## fcc Ir [Fm-3m]
RPBE results
atomic volume: 14.7 Å^3/atom
experimental value: volume 14.15 Å³/atom (diffraction)

## MoSeTe [P-6m2, no. 187]
rev-vdW-DF2 results
atomic volume: 22.8 Å^3/atom

## pyrite-type HAlO₂, ε_[001] = +0.8%, uniaxial
PBE results
hole conductivity effective mass (directional harmonic mean): 1.095 m_0

## Ge2SbBiTe5 [P3m1]
rev-vdW-DF2 results
atomic volume: 30.7 Å^3/atom

## Pb3SnTi2O9 [Cm], -1% uniaxial strain along [010]
BLYP results
remark: doubtful: the cell may not be fully relaxed
hole conductivity effective mass (directional harmonic mean): 0.609 m_0

## Ti2NbTa2C5 [R3m]
LDA results
D(E) averaged from about 0.2 eV below to about 0.2 eV above EF: 0.314 states/eV per atom

## TaGe2Sb [R3m]
revTPSS results
atomic volume: 20.2 Å^3/atom

## cupric oxide (CuO) [P4₂/mmc, no. 131], ε_[001] = +1.5%, uniaxial
PBE results
a: 2.934 Å
lattice constant c: 5.238 Å
density: 5.861 g/cm^3
nearest-neighbor distance averaged over all atoms: 1.966 Å
shortest center-to-vertex distance in the Cu coordination polyhedron: 1.966 Å
longest Cu–X distance (X = first-shell neighbor): 1.966 Å
experimental value: unstrained CuO (C2/c): density 6.515 g/cm³ (single crystal, X-ray density, X-ray diffraction)

## MnCr2O4 [I41md]
PET-OMat-S (machine-learned potential) results
remark: doubtful
atomic volume: 11.4 Å^3/atom
experimental value: MnCr2O4 (Fd-3m): volume 10.72 Å³/atom (diffraction)

## MgScInC [P-6m2, no. 187]
r2SCAN results
density: 4.320 g/cm^3
nearest-neighbor distance averaged over all atoms: 2.504 Å
a: 3.382 Å
lattice constant c: 15.22 Å
mean bond length between the Sc site and its 3 nearest neighbours: 2.199 Å

## HfMoWTiO8 [Pm]
AM05 results
E_f: -2.50 eV/atom

## GeSi3O8 [C2]
rigid-ion Morse (force field) results
shear modulus (VRH average): 31.94 GPa
E_Hill: 43.57 GPa
Poisson's ratio from the Hill-averaged bulk and shear moduli: -0.318
polycrystalline longitudinal sound velocity: 4.349 km/s
transverse wave speed cT in a polycrystalline solid: 3.426 km/s
Debye temperature from elastic wave velocities: 445.3 K

## RhCo3 [P-6m2], +3.6% uniaxial strain along [0001], other dimensions held
PBEsol results
computed E_gap: 0.00 eV

## ordered KSn₀.₅Ge₀.₅Cl₃ [Pm, no. 6], -1.5% (100) biaxial strain
r2SCAN results
electron band mass: 1.61 m_0

## ordered Ta₀.₅Nb₀.₅N [P2/m, no. 10]
PBE results
remark: doubtful: it includes the strain energy of another functional's geometry
E_f: -0.92 eV/atom

## bismuth sulfide (Bi₂S₃) [R-3m, no. 166]
PBE+D3(BJ) results
remark: without LO-TO splitting
highest Γ-point phonon frequency: 264 cm-1

## Pb2ZrSiO6 [Amm2]
r2SCAN results
computed Eg^dir: 2.787 eV

## YIn3N4 [C2/m]
PET-OMat-S (machine-learned potential) results
atomic volume: 13.5 Å^3/atom

## Fe₂PtPdNi₄ [Pmmm, no. 47], under biaxial strain of +2% in the (001) plane, other dimensions fixed
PBEsol results
net magnetic moment μ: 1.18 μ_B/atom

## zirconium germanate (ZrGeO₄) [Cmmm, no. 65]
LDA results
min. optical phonon freq. at Γ (imag. as negative): 118.2 cm-1

## demicheleite-(Br) (bismuth sulfobromide), ε_[010] = +2.4%, uniaxial
r²SCAN+rVV10 results
atomic volume: 27.5 Å^3/atom
experimental value: unstrained BiSBr (Pnma): volume 26.00 Å³/atom (diffraction)

## silica (SiO₂) [I4/mmm, no. 139], under 9 GPa pressure
PBEsol results
atomic volume: 16.6 Å^3/atom
experimental value: SiO2 (P3221) at ambient pressure: volume 12.55 Å³/atom (diffraction)

## GeBiSbSe4 [I-4m2]
SevenNet-0 (machine-learned potential) results
remark: without LO-TO splitting
highest Γ-point phonon frequency: 138 cm-1

## Ti₂Fe₄PbC [R-3m, no. 166]
PET-OMat-S (machine-learned potential) results
C11: 180.1 GPa
C12: 113.3 GPa
C13: 72.96 GPa
C33: 197.5 GPa
C44: -5.33 GPa

## delta′-niobium nitride [P6₃/mmc, no. 194], starting prototype: NiAs
LDA results
D(E) averaged from about 0.2 eV below to about 0.2 eV above EF: 0.316 states/eV per atom
avg. Fermi velocity vF: 4.432 10⁵ m/s

## Mn2Co2N [Cmmm]
PBE results
remark: doubtful
DOS spin polarization near EF: 28.80 %

## Na2ThF6 [P-62m]
PBEsol results
E_f: -3.55 eV/atom

## ordered W₀.₅Mo₀.₅N [C2/m, no. 12], uniaxial [010] strain of +1%, laterally clamped
MACE-MPA-0 (machine-learned potential) results
E_strained − E_unstrained: 2.150 meV/atom
tension-positive uniaxial stress: 6.810 GPa

## Ta2NbN3 [P-6], +1% biaxial strain in the (0001) plane
PBEsol results
a: 5.239 Å
lattice constant c: 2.883 Å
density: 12.04 g/cm^3
nearest-neighbor distance averaged over all atoms: 2.086 Å
shortest center-to-vertex distance in the Ta coordination polyhedron: 2.046 Å
longest Ta–X distance (X = first-shell neighbor): 2.158 Å

## InAlNSb [Cm, no. 8], -1% (010) biaxial strain
PBEsol results
atomic volume: 19.3 Å^3/atom

## La2CuP2Se [P-6m2]
LDA results
remark: doubtful: it includes the strain energy of another functional's geometry
E_f: -0.77 eV/atom

## MgMnSe₂ [P-4m2, no. 115], under 1 GPa pressure
PBE+U results
highest spin moment of any atom: 4.514 μB